Calculated properties

## orthorhombic Cd2ZnSeSTe (Pmn21, No. 31), 2 + 2 superlattice
GGA-PBEsol results
remark: doubtful
hole effective mass (harmonic mean over directions): 0.135 m_0

## Bi2SeTe2, 2D form, two layers, turned 180°, Te over Se
HSEsol results
remark: doubtful
E_vac − E_CBM: 5.28 eV

## hexagonal PdPtAu2 (P-6m2, No. 187), 1 + 1 superlattice
AM05 results
DOS near EF (about ±0.4 eV): 0.614 states/eV per atom

## trigonal HfZrSn2S4Se4 (P3m1, No. 156), 2 + 2 superlattice
rev-vdW-DF2 results
mean atomic volume: 24.5 Å³/atom

## InTe, sheet
PBE+D3(BJ) results
a-axis length: 4.294 angstrom
mean nearest-neighbour distance: 2.816 angstrom
separation of the outermost nuclei along the surface normal: 5.597 angstrom

## trigonal TiSnSe4 (P3m1, No. 156)
PBE+D3(BJ) results
mean atomic volume: 23.5 Å³/atom

## tetragonal VGeO4 (P-421m, No. 113), 2 + 2 superlattice
r²SCAN results
electron effective mass m*: 2.11 m_0

## L12 Ni3Fe (Pm-3m)
EAM (force field) results
mean atomic volume: 11.1 Å³/atom
observed: volume 11.14 Å³/atom (diffraction)

## monoclinic PdNiGeSi (Pm, No. 6)
r²SCAN results
remark: doubtful: it includes the strain energy of another functional's geometry
E_f: -0.41 eV per atom

## TaWMo2P4 (Pmm2)
GGA-PBEsol results
remark: doubtful: it includes the strain energy of another functional's geometry
E_f: -0.75 eV per atom

## orthorhombic Ni2BC (Pbcm, No. 57), 2 + 2 superlattice
GGA-PBE results
DOS near EF (about ±0.4 eV): 0.459 states/eV per atom

## PtSe2, 2D form, two layers, turned 180°, Se over a deeper Se
r2SCAN+rVV10 results
remark: doubtful
E_vac − E_CBM: 4.57 eV

## cubic Nb6AlGa (Pm-3, No. 200), 1 + 1 superlattice
GGA-PBEsol results
ρ_calc: 8.054 g/cm^3
mean nearest-neighbour distance: 2.612 angstrom
a-axis length: 5.128 angstrom
Ga–neighbour distance averaged over the 12 closest atoms: 2.875 angstrom
Al–neighbour distance averaged over the 12 closest atoms: 2.858 angstrom

## BaSrCl4 (P4/mmm), 1 + 1 superlattice
DFT-LDA results
remark: doubtful
hole effective mass (harmonic mean over directions): 0.987 m_0

## hexagonal ZrN (P63/mmc, No. 194)
GGA-PBEsol results
E_f: -1.60 eV per atom
observed: ZrN (cubic, Fm-3m): formation enthalpy -366 kJ/mol, or -1.9 eV/atom

## hexagonal LaThAg4 (P6/mmm, No. 191), 2 + 2 superlattice
PET-OMat-S (machine-learned potential) results
mean atomic volume: 24.1 Å³/atom

## tetragonal CoNiGe4 (P4/mmm, No. 123)
GGA-PBEsol results
mean atomic volume: 14.8 Å³/atom

## orthorhombic ZrVRe (Imma, No. 74)
PET-OMAD-S (machine-learned potential) results
bulk modulus K: 180 GPa

## monoclinic ZnCdO2 (Cm, No. 8)
MACE-MPA-0 (machine-learned potential) results
mean atomic volume: 14.5 Å³/atom

## cubic MgCuSn (F-43m, No. 216)
PET-OMat-S (machine-learned potential) results
mean atomic volume: 20.2 Å³/atom
observed: volume 20.09 Å³/atom (diffraction)

## NiClBr, 2D form, two layers, turned 180°, Cl over Br
MACE-MPA-0+D3(BJ) (machine-learned potential) results
binding energy per unit area between the two layers: 0.177 J m⁻²

## trigonal HfTiNb2C2N2 (P3m1, No. 156), 1 + 1 superlattice
r²SCAN results
mean atomic volume: 10.9 Å³/atom

## orthorhombic AgAlSeS (I212121, No. 24), 1 + 1 superlattice
PBEsol+D3 results
remark: doubtful
hole effective mass (harmonic mean over directions): 0.523 m_0

## TaWSiGe (Pmm2), 2 + 2 superlattice
GGA-PBE results
ρ_calc: 11.97 g/cm^3
mean nearest-neighbour distance: 2.595 angstrom
a-axis length: 3.142 angstrom
b: 15.18 angstrom
c-axis lattice parameter: 5.414 angstrom
W–neighbour distance averaged over the 6 closest atoms: 2.567 angstrom

## Cr3Si-type Mo3Pt
GGA-PBEsol results
DOS near EF (about ±0.4 eV): 1.024 states/eV per atom

## CdCl2, 2D form, two layers, turned 180°, Cl over a deeper Cl
PET-OMAD-S+D3(BJ) (machine-learned potential) results
binding energy per unit area between the two layers: 0.261 J m⁻²

## GeSb2Te4, 2D form, two layers, parallel, Te over a deeper Te
rev-vdW-DF2 results
a-axis length: 4.256 angstrom
mean nearest-neighbour distance: 2.986 angstrom
separation of the outermost nuclei along the surface normal: 24.98 angstrom
spacing d between monolayer centers in the bilayer: 13.90 angstrom

## Fe2Co2NiPd (P3m1), 1 + 1 superlattice
PET-OMat-S (machine-learned potential) results
VRH shear modulus G: 57.75 GPa
Young's modulus (Voigt–Reuss–Hill average): 148.0 GPa
single-crystal elastic constant C11: 222.0 GPa
single-crystal elastic constant C12: 62.10 GPa
single-crystal elastic constant C13: 42.14 GPa
single-crystal elastic constant C33: 281.2 GPa

## Bi2Te3, sheet, two layers, turned 180°, Te over Te
PBE+D3(BJ) results
VBM depth below vacuum: 5.11 eV

## tetragonal ThPSe (P4/nmm, No. 129)
revTPSS results
remark: doubtful: the cells may differ in a second way, such as a distortion that only some of them made, so their differences needn't come from the stated change
DOS near EF (about ±0.4 eV): 0.286 states/eV per atom

## AuCuSn2 (Pmma)
r²SCAN results
calculated E_gap: 0.00 eV

## Ru2Pt2GeSi3 (Pm)
revPBE results
DOS near EF (about ±0.4 eV): 0.237 states/eV per atom